DFT results

Task: estimate the r2SCAN+U fit to orders result for manganous carbonate [Pnma] (transition: Néel).
Answer: Weiss temperature θ from a fit to spin-configuration energies -61 K, spin-wave bandwidth (total-energy mapping method) 6 meV and spin-wave speed c from a spin model fitted to the energies of magnetic orderings 2.6 km/s
When MnCO3 (R-3c) is measured, the Curie-Weiss temperature is -40 K.

Task: estimate the r2SCAN+U fit to orders result for TlCoCl3 [R-3c] (transition: Néel).
Answer: Weiss temperature θ from a fit to spin-configuration energies -330 K, spin-wave bandwidth (total-energy mapping method) 48 meV and spin-wave speed c from a spin model fitted to the energies of magnetic orderings 20.6 km/s

Task: estimate the r2SCAN+U fit to orders result for iron sesquioxide [C2/m] (transition: Curie).
Answer: Weiss temperature θ from a fit to spin-configuration energies -1346 K
Experimentally, Fe2O3 (hematite, R-3c) has a Curie-Weiss temperature of -2000 K.

Task: estimate the r2SCAN fit to orders result for KMn₂H₅ [I222] (transition: Néel).
Answer: Weiss temperature θ from a fit to spin-configuration energies -582 K

Q: What does r2SCAN+U fit to orders give for Cs₂Ra₂V₃F₁₂ [R3̄] (transition: Curie)?
A: The Weiss temperature θ from a fit to spin-configuration energies is -587 K.

Q: What does r2SCAN fit to orders give for AlRuO₄ [I4₁md] (transition: Néel)?
A: The Weiss temperature θ from a fit to spin-configuration energies is -796 K, the spin-wave bandwidth (total-energy mapping method) is 68 meV and the spin-wave speed c from a spin model fitted to the energies of magnetic orderings is 18.7 km/s.

Task: estimate the r2SCAN fit to orders result for ZnMn₂O₃ [P4̄m2] (transition: Néel).
Answer: Weiss temperature θ from a fit to spin-configuration energies -1551 K and spin-wave bandwidth (total-energy mapping method) 94 meV

Task: estimate the r2SCAN fit to orders result for silver chromium diselenide [Fd3̄m] (transition: Curie).
Answer: Weiss temperature θ from a fit to spin-configuration energies 213 K
Experimentally, AgCrSe2 (R3m) has a Curie-Weiss temperature of 75 K (from the magnetic susceptibility, on a single crystal).